Calculated properties

strontium titanium tin oxide Sr4TiSnO8 (C2/m) by LDA+U -> average electronic part of the relative permittivity 4.310, directionally averaged long-wavelength refractive index 2.076
Cd2Zn3Se2Te3 (R3m) by r2SCAN -> orientationally averaged effective hole mass (harmonic average) 0.298 m₀
intermetallic WRuCoPt (Pmmm) by PBEsol -> Poisson's ratio (Voigt–Reuss–Hill average) 0.268, longitudinal acoustic velocity (polycrystalline average) 5.713 km s⁻¹, polycrystalline shear wave velocity 3.216 km s⁻¹, θ_D from elastic constants 448.3 K
sodium bismuth selenide Na3BiSe4 (Cmmm) by HISS (remark: doubtful) -> average DOS within approximately ±0.2 eV of the Fermi level 0.317 states/eV per atom
CaCdV2O7 (C2) by PBEsol -> average volume per atom 14 Å^3/atom
Sc2TiAlN (P4/mmm) by MACE-MPA-0 (machine-learned potential) -> G_VRH 86.12 GPa, Hill-averaged Young's modulus 206.9 GPa, second-order elastic constant C11 207.7 GPa, second-order elastic constant C12 60.22 GPa, second-order elastic constant C13 71.99 GPa, second-order elastic constant C33 216.5 GPa
Ni3Au3Pd2 (C222) by r2SCAN -> average DOS within approximately ±0.4 eV of the Fermi level 0.797 states/eV per atom, degree of spin polarisation around E_F -63.61 %, highest Γ-point phonon frequency of the simulation cell 216.7 cm^-1, maximum atom-resolved spin moment 0.944 μB, formation energy referenced to the I4/mmm phases of Ni3Pd and Au3Pd 92.46 meV/atom
intermetallic HfGa5 (Cmmm), at the lattice parameters of HfAl5 by r2SCAN -> average DOS within approximately ±0.2 eV of the Fermi level 0.420 states/eV per atom
mercury oxide HgO2 (Pa-3) by MACE-MPA-0 (machine-learned potential) (remark: without LO-TO splitting) -> highest optical phonon frequency at Γ 753 cm^-1
lanthanum indium oxide La3InO (P4/mmm) by vdW-DF-cx -> average volume per atom 25 Å^3/atom
chalcopyrite CuInSe2 (I-42d) by PBEsol (remark: doubtful) -> phonon thermal conductivity along the c-axis at 300 K 7.552 W m⁻¹ K⁻¹; vs expt.: thermal conductivity = 0.086 W/(cm K) (chalcopyrite)
Mg5S3SeTe (Imm2), under 0.5 GPa pressure by r2SCAN -> a-axis lattice constant 4.164 Å, b lattice parameter 4.165 Å, length of lattice vector c 28.96 Å, density ρ 2.806 g cm⁻³, nearest-neighbor distance averaged over all atoms 2.505 Å, shortest Te–neighbor distance in the first coordination shell 2.728 Å
zirconium niobium arsenide ZrNbAs (I4/mmm) by PET-OMat-S (machine-learned potential) -> second-order elastic constant C44 63.87 GPa, Poisson's ratio (Voigt–Reuss–Hill average) 0.356
Pb3HgSe3Te (R3m) by HSE06 -> average volume per atom 29 Å^3/atom
BaAl2SnO6 (P-3m1) by SG4 -> computed direct gap E_g,dir 1.722 eV
strontium magnesium zinc fluoride SrMgZn2F8 (Cmmm), +2.4% (001) biaxial strain by HSE06+BSE -> E_b (lowest direct exciton) 2.012 eV, refractive index at 589 nm including excitonic effects 1.532
CuTi2SbP2 (Pmm2) by PBEsol -> average volume per atom 16 Å^3/atom
2H delafossite AgAlO2 by PBEsol+D3(BJ) -> computed energy gap 1.5 eV; vs expt.: AgAlO2 (Pna21): optical gap = 2.95 eV (at an unstated temperature, on a powder)
purple plague (AuAl2), -1.5% (111) biaxial strain by EAM (force field) -> lowest zone-center optical phonon frequency (negative if imaginary) 155.4 cm^-1
intermetallic Pt4Pd6LiCu (I4/mmm) by SevenNet-0 (machine-learned potential) -> compression modulus 177 GPa
rutile TiO2 (P42/mnm), +5.4% shear strain between [110] and [001] by r2SCAN+D3(BJ)-ATM -> computed direct gap E_g,dir 2.192 eV; vs expt.: unstrained TiO2 (rutile, P42/mnm): smallest direct gap = 3.2 eV
CrNb2CN2 (Immm) by PET-OMat-S (machine-learned potential) -> compression modulus 240 GPa
intermetallic TiNiGa (I4mm) by r2SCAN+rVV10 -> average volume per atom 13 Å^3/atom; vs expt.: TiNiGa (P-62m): volume = 14.08 Å³/atom (diffraction)
intermetallic MoMnFeAl (P4mm), +3.6% (100) biaxial strain by HSEsol -> average DOS within approximately ±0.2 eV of the Fermi level 0.206 states/eV per atom, average Fermi velocity 4.149 10⁵ m/s, strain energy E_s 47.20 meV/atom, avg. in-plane stress (+ = tension) 16.27 GPa